Calculated properties

BiGe2SbS5, two-dimensional crystal, in the InGe2SbS5 lattice by SCAN → computed lowest direct bandgap 0.912 eV
intermetallic SrCo4Zn2 (I4/mcm) by DFT-PBE → net magnetization 0.76 Bohr magnetons per atom
Mg (Im-3m) by PET-MAD-S 1.6 (machine-learned potential) → mean atomic volume 22.5 Å3/atom [experiment: Mg (P63/mmc): volume 23.24 Å³/atom (diffraction)]
AlB2N3 (Cmc21), at 8 GPa by DFT-r2SCAN → mean atomic volume 7.0 Å3/atom
WCoGe (tungsten cobalt germanide) (P-62m) by DFT-PBEsol → DOS spin polarization near E_F -19.77 %, highest spin moment of any atom 0.508 μB
ordered In0.5Sc0.5N (P3m1) by DFT-PBEsol → lowest optical phonon frequency at Γ (imaginary shown as negative) 121.6 cm^-1, orientationally averaged electronic relative permittivity ε_r,∞ 6.929
ordered Zr0.5Ti0.5S2 (P-4m2) by PET-OMAD-S (machine-learned potential) → mean atomic volume 18.8 Å3/atom
PtPdNi2 (C2/m), +1% uniaxial strain along [100] by BLYP → mean atomic volume 14.2 Å3/atom
ScGaO3 (scandium gallium oxide) (P63/mmc), -1% (0001) biaxial strain by DFT-PBEsol → directionally averaged hole effective mass (harmonic mean) 1.099 m₀, strain-induced change in total energy 2.381 meV per atom, ⟨σ_∥⟩ (tension positive) -3.298 GPa
alpha-quartz SiO2 (P3221) by DFT-PBE → E − E(C2/c) 5.26 meV per atom
intermetallic HfV (P-6m2), under 20 GPa pressure by PET-OMat-S (machine-learned potential) → mean atomic volume 16.0 Å3/atom
LaScO3 (lanthanum scandium oxide) (P63/mmc) by DFT-PBEsol → static relative permittivity 19.8 [experiment: LaScO3 (Pnma): static permittivity 30 (298 K)]
Zr2TiVSi4 (zirconium titanium vanadium silicide) (Pmmm), under 2.5 GPa pressure by DFT-PBE → computed VBM–CBM gap 0.00 eV
fcc Co by DFT-PBEsol → bulk modulus B_0 244 GPa [experiment: bulk modulus 182 GPa (300 K)]
zinc blende FeN (F-43m), uniaxial [110] strain of -1.6% by optB88-vdW → mean atomic volume 9.4 Å3/atom [experiment: unstrained FeN (F-43m): volume 9.99 Å³/atom (diffraction)]
wurtzite AlN (P63mc), +1.5% (0001) biaxial strain by r2SCAN+D3(BJ) → static relative permittivity 8.4 [experiment: unstrained AlN (wurtzite, P63mc): static permittivity 8.8]